Computed values

ScVAlAs (Pm) | GGA-PBEsol | lattice parameter along the a axis 5.167 angstrom | unit cell dimension b 3.725 angstrom | cell parameter along the c axis 6.785 angstrom | density 5.030 g/cm^3 | mean distance to the closest neighbouring atom 2.563 angstrom | conventional-cell β 90.00 °
Cr2Se2Te, two-dimensional crystal | LDA+U | maximum site-projected spin moment 3.248 Bohr magnetons
CeYCu4Si2Ge2 (P4mm, #99), 1/1 superlattice | GGA-PBE | computed VBM–CBM gap 0.00 eV
NaLiTeSe (P3m1, #156), 2/2 superlattice | r²SCAN | computed VBM–CBM gap 0.37 eV
Sn2Ge2SSeTe2 (Pm, #6), 2/2 superlattice | GLLB-SC | computed VBM–CBM gap 0.75 eV
MnFeS2O8 (Amm2, #38), 2/2 superlattice | LDA+U | maximum site-projected spin moment 4.650 Bohr magnetons
CdCl2 (cadmium chloride), two-dimensional crystal, parallel-stacked bilayer, Cl on top of Cd | rev-vdW-DF2 | electron affinity χ 4.55 eV
HfSi2C3 (P63mc, #186) | DFT-LDA | harmonic average of the effective mass of holes over crystal directions 0.428 m₀
MgCdSeS (Pc, #7), 2/2 superlattice | GGA-PBEsol | E_f -0.95 eV per atom
WN (P63/mmc) | GGA-PBEsol | E_f -0.41 eV per atom; vs measured: WN (phase not stated): formation enthalpy -24 kJ/mol
Ta (Im-3m, #229) | PET-OMAD-S (machine-learned potential) | V/N 17.7 A^3/atom; vs measured: volume 18.06 Å³/atom (diffraction)
BiSbTe3, two-dimensional crystal, parallel bilayer, Te-on-Te stacking | PBE+D3 (remark: doubtful) | E_vac − E_VBM 4.96 eV
B2CTe, sheet, two layers, turned 180°, B over B | rev-vdW-DF2 (remark: doubtful) | electron work function 3.40 eV
Ca4AsPO (P4/mmm, #123), 2/2 superlattice | MACE-MPA-0 (machine-learned potential) | G_H 38.23 GPa | Young's modulus (Voigt–Reuss–Hill average) 93.90 GPa | Poisson's ratio from the Hill-averaged bulk and shear moduli 0.228 | polycrystalline longitudinal sound velocity 6.074 km/s | transverse elastic wave velocity in the polycrystal 3.605 km/s | elastic-constant Debye temperature T_D 419.4 K
Li4GaBSb2 (R-3m), 1 + 1 superlattice | PET-OMat-S (machine-learned potential) | V/N 17.3 A^3/atom
BiSbSe2Te, two-dimensional crystal, two monolayers stacked with a 180° twist, selenium above tellurium | r2SCAN+D3(BJ) (remark: doubtful) | electron affinity χ 4.57 eV
SnS2 (tin sulfide), two-dimensional crystal, bilayer, 0° twist, S over deeper-lying S | PBEsol+D3 | computed VBM–CBM gap 1.45 eV
BaSrCuO2Br (R-3m, #166), 2/2 superlattice | PBE+D3(BJ) (remark: doubtful) | harmonic average of the effective mass of holes over crystal directions 8.359 m₀
Cd2ZnSe2Te (Imm2) | GGA-PBE | effective mass of electrons 0.05 m₀
AgTaO3 (silver tantalum oxide) (R-3c, #167) | GGA-PBE | effective mass of electrons 0.48 m₀
PrSbTe (P4/nmm) | GGA-PBEsol | magnetization M 0.64 Bohr magnetons per atom
cadmoselite (CdSe) | GGA-PBEsol | computed VBM–CBM gap 0.54 eV; vs measured: band gap 1.7 eV (bulk)
CoMn (P-6m2) | SevenNet-l3i5 (machine-learned potential) | V/N 10.3 A^3/atom
In2SeS, two-dimensional crystal, parallel-stacked bilayer, S on top of Se | BLYP+D3(BJ) | interlayer binding energy E_b of the two sheets 0.356 J/m2